When Ba$_2$TiTaO$_6$ (P4/mmm, no. 123) is calculated with PBE (remark: doubtful), the largest atomic spin magnetic moment is 0.173 Bohr magnetons.

When PdMn$_3$O$_7$ (P2$_1$/m, no. 11) is calculated with PBE+U, the largest atomic spin magnetic moment is 3.400 Bohr magnetons.

We ran r2SCAN on KNaNiF$_4$ (Fmm2, no. 42) and found that its largest atomic spin magnetic moment is 1.716 Bohr magnetons.

When ScNiSb (F-43m, no. 216) (on the lattice of HoNiSb) is calculated with PBEsol, the largest atomic spin magnetic moment is 0.000 Bohr magnetons.

When a sheet of Cr3CoS4Br4 (+2.4% uniaxial strain along a shortest lattice vector) is calculated with HSE06, the largest atomic spin magnetic moment is 3.019 Bohr magnetons.

When Fe$_3$N$_4$ (Fd-3m, no. 227) is calculated with HSEsol, the largest atomic spin magnetic moment is 1.841 Bohr magnetons.

When CoO (Cmc21) is calculated with PBEsol, the largest atomic spin magnetic moment is 1.946 Bohr magnetons. Measurements on CoO (Fm-3m) find an ordered moment of 3.8 μB (for Co, bulk).

We ran PBE on Mn$_2$Zn$_3$Ga$_2$ (Pnma, no. 62) and found that its largest atomic spin magnetic moment is 2.920 Bohr magnetons.

We ran r2SCAN on CrMoN$_2$ (P-3m1, no. 164) (P-3m1 order with 62% unlike pairs) (remark: doubtful) and found that its largest atomic spin magnetic moment is 1.992 Bohr magnetons.

We ran WC on K$_2$CoPdF$_6$ (P4/mmm, no. 123) (on the lattice of K2CoNiF6) and found that its largest atomic spin magnetic moment is 2.483 Bohr magnetons.

When SbFeSe$_3$ (R3c, no. 161) is calculated with r2SCAN, the largest atomic spin magnetic moment is 3.328 Bohr magnetons.

When SrFe$_2$Ta$_2$O$_9$ (Cmc2$_1$, no. 36) is calculated with PBE+U, the largest atomic spin magnetic moment is 4.200 Bohr magnetons.

We ran PBEsol on Co5C8 (F-43m) and found that its largest atomic spin magnetic moment is 0.212 Bohr magnetons.

When PtCo3SnS2 (R-3m) (+1.6% uniaxial strain along [0001]) is calculated with PBEsol, the largest atomic spin magnetic moment is 0.789 Bohr magnetons, the ΔE vs. the undeformed cell is 1.492 meV/atom and the longitudinal stress in uniaxial tension (+) or compression (−) is 2.349 GPa.

We ran PBEsol on ilmenite-type MnSnO3 (R-3) and found that its largest atomic spin magnetic moment is 4.398 Bohr magnetons.

When CaRhCrO$_4$ (P2$_1$2$_1$2$_1$, no. 19) is calculated with r2SCAN, the largest atomic spin magnetic moment is 2.030 Bohr magnetons.

We ran PBE on YFe$_2$Cu$_5$Al$_5$ (Cm, no. 8) and found that its largest atomic spin magnetic moment is 1.920 Bohr magnetons.

We ran PBE+U on CsRb$_2$VF$_7$ (P4/mbm, no. 127) and found that its largest atomic spin magnetic moment is 0.980 Bohr magnetons.

When KAgMnO$_2$ (Ama2, no. 40) is calculated with PBE+U, the largest atomic spin magnetic moment is 4.460 Bohr magnetons.

We ran PBEsol on HCrO$_2$ (Pm, no. 6) (+2.4% uniaxial strain along [001]) and found that its largest atomic spin magnetic moment is 2.696 Bohr magnetons, its ΔE vs. the undeformed cell is 1.861 meV/atom and its longitudinal stress in uniaxial tension (+) or compression (−) is 3.263 GPa.

We ran PBE+U on MnCoV$_4$O$_8$ (I-4, no. 82) and found that its largest atomic spin magnetic moment is 4.550 Bohr magnetons.

When Ni$_6$MnO$_8$ (R-3m, no. 166) (-0.5% biaxial strain in the (0001) plane) is calculated with PBE (remark: doubtful), the largest atomic spin magnetic moment is 2.762 Bohr magnetons and the ΔE vs. the undeformed cell is 0.440 meV/atom.

When MnZnO$_2$ (Pm, no. 6) (on the lattice of CoZnO2) is calculated with PBEsol, the largest atomic spin magnetic moment is 4.046 Bohr magnetons.

We ran r2SCAN on a sheet of MnI2 (remark: not the ground state) and found that its largest atomic spin magnetic moment is 4.361 Bohr magnetons.

When VNbO$_4$ (Imm2, no. 44) is calculated with revPBE, the largest atomic spin magnetic moment is 1.615 Bohr magnetons.

When CsFeAs3O9 (P-6c2) is calculated with PBE+U, the largest atomic spin magnetic moment is 4.200 Bohr magnetons.

We ran PBEsol on CrN (I4/mmm, no. 139) (-1% uniaxial strain along [001]) and found that its largest atomic spin magnetic moment is 2.106 Bohr magnetons, its ΔE vs. the undeformed cell is 1.754 meV/atom and its longitudinal stress in uniaxial tension (+) or compression (−) is -6.447 GPa. In experiments on unstrained CrN (orthorhombic antiferromagnetic, Pnma), the ordered moment is 2.36 μB (for Cr, neutron diffraction).

When AgCuFeO$_2$ (Pnma, no. 62) is calculated with r2SCAN, the largest atomic spin magnetic moment is 3.850 Bohr magnetons.

When MnPS3 (C2/m) (+0.8% biaxial strain in the (001) plane) is calculated with TASK, the largest atomic spin magnetic moment is 4.428 Bohr magnetons. Experiment gives unstrained MnPS3 (C2/m) an ordered moment of 4.43 μB (for Mn, by neutron diffraction).

We ran r2SCAN on rutile-type NiF$_2$ and found that its largest atomic spin magnetic moment is 1.716 Bohr magnetons. In the lab, it shows an ordered moment of 2 μB (tetragonal, for Ni, 23 K).

When YCr$_6$Ge$_5$Si (Cmcm, no. 63) is calculated with PBE, the largest atomic spin magnetic moment is 0.000 Bohr magnetons.

We ran PBEsol on GdHgTl (P6$_3$/mmc, no. 194) and found that its largest atomic spin magnetic moment is 7.537 Bohr magnetons.